At the PBEsol level, rhombohedral Zr2Mo2CrC5 (space group R3m) (uniaxially strained by +1% along [0001]) shows a D(E) averaged from about 0.2 eV below to about 0.2 eV above EF of 0.379 states/eV per atom, a spin polarization near the Fermi level of 23.38 %, a largest local spin magnetic moment μ_spin of 1.632 μB, an energy difference ΔE with respect to the unstrained lattice of 1.052 meV/atom and a σ_uniaxial (tensile > 0) of 3.409 GPa.
According to optPBE-vdW, hexagonal Nb4GaC2P (space group P-6m2) has a reflectance R at λ = 589 nm of 52.02 %, a n at 589 nm of 3.843, an imaginary part of the refractive index at 589 nm of 2.930, a n at 193 nm of 2.034 and an imaginary part of the refractive index at 193 nm of 2.661.
According to MS2, Cr2TeO6 (space group P42/mnm) (no spin) has a theoretical band-gap energy of 0.00 eV.
At the r²SCAN level, MgScRhPt (space group F-43m) shows a mean atomic volume of 16.0 Å^3/atom.
According to PBEsol, monoclinic ordered GeSe0.25Te0.75 (space group Cm) has a bulk modulus K of 45 GPa.
According to MS-PBEl, tetragonal MoCrIr6 (space group P4/mmm) ([100] axis strained by -4.5%, remaining dimensions unchanged) has a D(E) averaged from about 0.2 eV below to about 0.2 eV above EF of 0.550 states/eV per atom, a spin polarization near the Fermi level of 37.03 % and a largest local spin magnetic moment μ_spin of 2.158 μB.
According to MACE-MPA-0 (machine-learned potential), BaPtIrSi2 (space group I-4m2) (remark: doubtful: it relaxed to a cell whose proportions differ from the given one's by over 8%) has a formation energy of -0.77 eV per atom.
According to GFN1-xTB (tight binding), GeSi13 (space group Cm) (at 0.5 GPa) (remark: doubtful) has a me* of 0.40 m0.
At the rVV10 level, trigonal HgInTeI (space group P3m1) (+1.6% (0001) biaxial strain, out-of-plane dimension fixed) shows a me* of 0.19 m0.
According to PBEsol+DMFT, monoclinic FeO2Cl (space group C2/m) has a maximum long-time d-shell magnetic moment in the paramagnetic phase of 4.756 μB and a maximum short-time (τ = 0) d-shell moment of 4.778 μB.
According to RPA@r2SCAN, orthorhombic RhAsS (space group Pmn2_1) has a formation energy of -0.73 eV per atom.
In the lab, Ni3In (P63/mmc) shows a formation enthalpy of -0.1216 eV/atom (298.15 K, experimental value quoted from Schmid). According to OFR2, tetragonal Ni3In (space group I4/mmm) has a formation energy of -0.06 eV per atom.
At the PBEsol level, Ga8P7Sb (space group I-42m) (-1.6% biaxial strain in the (001) plane) shows a mean atomic volume of 20.6 Å^3/atom.
According to PET-OMat-S (machine-learned potential), Ta2NbN3 (space group P-6) has a mean atomic volume of 11.6 Å^3/atom.
At the SevenNet-l3i5 (machine-learned potential) level, Ta2TiMoSi4 (space group Pmm2) (+0.5% uniaxial strain along [010]) shows a mean atomic volume of 15.6 Å^3/atom.
According to HSE06+D3(BJ), trigonal TaSn3S2Se6 (space group P3m1) (pressurized to 3 GPa) has a D(E) averaged from about 0.4 eV below to about 0.4 eV above EF of 0.139 states/eV per atom.
According to PET-OMat-S (machine-learned potential), tetragonal ordered V3Al0.5Ga0.5 (space group P-4m2) (-0.5% (001) biaxial strain) (remark: doubtful: this method may have relaxed the cell to another structure than the given one) has an energy difference ΔE with respect to the unstrained lattice of 0.582 meV/atom and a mean in-plane normal stress in the tension-positive convention of -1.377 GPa.
At the PET-OMat-S (machine-learned potential) level, orthorhombic Au2CdSnS4 (space group Pmn2_1) shows a mean atomic volume of 26.4 Å^3/atom.
According to PBEsol, PbSnZnSe3 (space group I4mm) (at 1 GPa) (remark: doubtful: the average over energy may be far from the value at the Fermi level itself, and can even change the other way) has a D(E) averaged from about 0.2 eV below to about 0.2 eV above EF of 0.142 states/eV per atom.
At the r²SCAN level, orthorhombic BeCu2SiS4 (space group Aem2) shows a formation energy of -0.74 eV per atom.
According to PET-OMat-S (machine-learned potential), tetragonal RuTiTaO6 (space group P4_2nm) has a polycrystalline shear modulus in the Voigt-Reuss-Hill approximation of 97.44 GPa, a VRH Young's modulus of 253.1 GPa, an elastic stiffness c11 of 286.0 GPa, an elastic stiffness c12 of 189.2 GPa, an elastic stiffness c13 of 151.0 GPa and an elastic stiffness c33 of 334.4 GPa.
According to PBEsol+SOC, tetragonal Fe4CoPd2Ni (space group P4/mmm) has a D(E) averaged from about 0.2 eV below to about 0.2 eV above EF of 0.819 states/eV per atom, a largest local spin magnetic moment μ_spin of 2.687 μB and a magnitude of the largest atomic orbital magnetic moment of 0.058 μB.
At the MACE-MPA-0 (machine-learned potential) level, BaCa3Pd6Cu2 (space group R3m) shows an elastic stiffness c44 of 24.40 GPa, a Hill-averaged Poisson ratio of 0.309, a speed of sound (longitudinal, polycrystalline) of 3.978 km/s, a shear sound speed (polycrystalline) of 2.092 km/s and a Debye temperature ΘD from the average sound velocity of 258.1 K.
According to r2SCAN+rVV10, rhombohedral ordered InSe0.5S0.5 (space group R3m) has a mean atomic volume of 27.9 Å^3/atom.